Computed values

formula & space group & system & functional & V/N [A^3/atom] & experimental value \\
\hline
tetragonal PdSe & P4$_{2}$/mbc, tetragonal & - & HSE06 hybrid DFT & 19.9 & volume 19.50 Å³/atom (153 K, diffraction) \\
tetragonal ordered Mg$_{0.6}$Cd$_{0.4}$S & I-4m2, tetragonal & - & r2SCAN meta-GGA & 23.7 & - \\
rhombohedral Bi$_{10}$Se$_{3}$ & R-3m, rhombohedral & - & r2SCAN+rVV10 & 33.2 & - \\
orthorhombic Sr$_{3}$BSbN$_{2}$ & P2$_{1}$2$_{1}$2$_{1}$, orthorhombic & - & r2SCAN+rVV10 & 23.6 & - \\
monoclinic InBi$_{2}$TlLi$_{8}$O$_{12}$ & P2, monoclinic & - & r2SCAN meta-GGA & 10.6 & - \\
orthorhombic SnCdAs$_{2}$ & Pbam, orthorhombic & - & r2SCAN+rVV10 & 28.3 & - \\
rhombohedral Dy$_{2}$O$_{3}$ & R-3m, rhombohedral & spin polarisation off & r2SCAN meta-GGA & 13.5 & Dy2O3 (Ia-3): volume 15.01 Å³/atom (diffraction) \\
orthorhombic BiAgRaTe$_{3}$ & Cmcm, orthorhombic & - & r2SCANh & 34.4 & - \\
cubic ThSiO$_{4}$ & Ia-3d, cubic & - & r2SCAN meta-GGA & 13.3 & ThSiO4 (I41/amd): volume 13.45 Å³/atom (diffraction) \\
tetragonal LiKGeAs$_{2}$ & I-4m2, tetragonal & - & r2SCAN meta-GGA & 23.1 & - \\
chalcopyrite MgSiAs2 & I-42d & - & r2SCAN meta-GGA & 23.4 & - \\
orthorhombic In$_{4}$Pd$_{5}$Ti & Cmmm, orthorhombic & - & r2SCAN meta-GGA & 17.1 & - \\
monoclinic Nb$_{15}$O$_{37}$ & C2, monoclinic & - & r2SCAN meta-GGA & 13.8 & - \\
monoclinic PdAg$_{2}$Cs$_{2}$Te$_{3}$ & P2$_{1}$/m, monoclinic & - & r2SCAN+rVV10 & 31.9 & - \\
tetragonal Al$_{3}$Ga$_{2}$Ru$_{4}$K & P4/nmm, tetragonal & - & r2SCAN+rVV10 & 19.0 & - \\
hexagonal Ru$_{2}$Y & P6$_{3}$/mmc, hexagonal & - & r2SCAN meta-GGA & 17.6 & - \\
antifluorite Mg2Ge & Fm-3m & - & r2SCAN meta-GGA & 21.5 & - \\
Rb2Ga7Te & R-3m & - & r2SCAN+rVV10 & 28.9 & - \\
RhIrB2 & Pmma & - & r2SCAN meta-GGA & 11.1 & - \\
monoclinic Bi$_{2}$Te$_{3}$ & C2/m, monoclinic & - & r2SCAN+D4 & 35.9 & Bi2Te3 (R-3m): volume 33.87 Å³/atom (diffraction) \\
tetragonal Al$_{2}$Cu$_{9}$Ba & I4$_{1}$/amd, tetragonal & - & r2SCAN meta-GGA & 14.8 & - \\
Ba3VSe5 & I4/mcm & - & r2SCAN+rVV10 & 30.0 & - \\
K3SbS4 & Cmc21 & - & r2SCAN+rVV10 & 28.4 & volume 29.12 Å³/atom (diffraction) \\
Cd2TeSe & P-4m2 & - & HSE06+D3 & 30.5 & - \\
low-temperature monoclinic BiBaO$_{3}$ & P2$_{1}$/c, monoclinic & - & r2SCAN meta-GGA & 16.6 & volume 16.36 Å³/atom (diffraction) \\
rhombohedral Zn$_{6}$HgGe$_{7}$F$_{42}$ & R-3, rhombohedral & - & r2SCAN meta-GGA & 12.0 & - \\
orthorhombic Zr$_{3}$CN$_{5}$ & Pmmm, orthorhombic & - & r2SCAN meta-GGA & 14.3 & - \\
triclinic Rh$_{2}$Ge$_{3}$Te$_{3}$ & P1, triclinic & - & r2SCAN+rVV10 & 22.5 & - \\
La13Nd6O28 & P-3m1 & - & r2SCAN meta-GGA & 16.2 & - \\
orthorhombic Zn$_{6}$ZrHf$_{5}$ & Cmmm, orthorhombic & - & r2SCAN meta-GGA & 17.8 & - \\
tetragonal NbCrO$_{4}$ & I4$_{1}$md, tetragonal & - & r2SCAN+U & 10.9 & - \\
orthorhombic PbRbBr$_{3}$ & Cmcm, orthorhombic & - & r2SCAN+rVV10 & 35.4 & - \\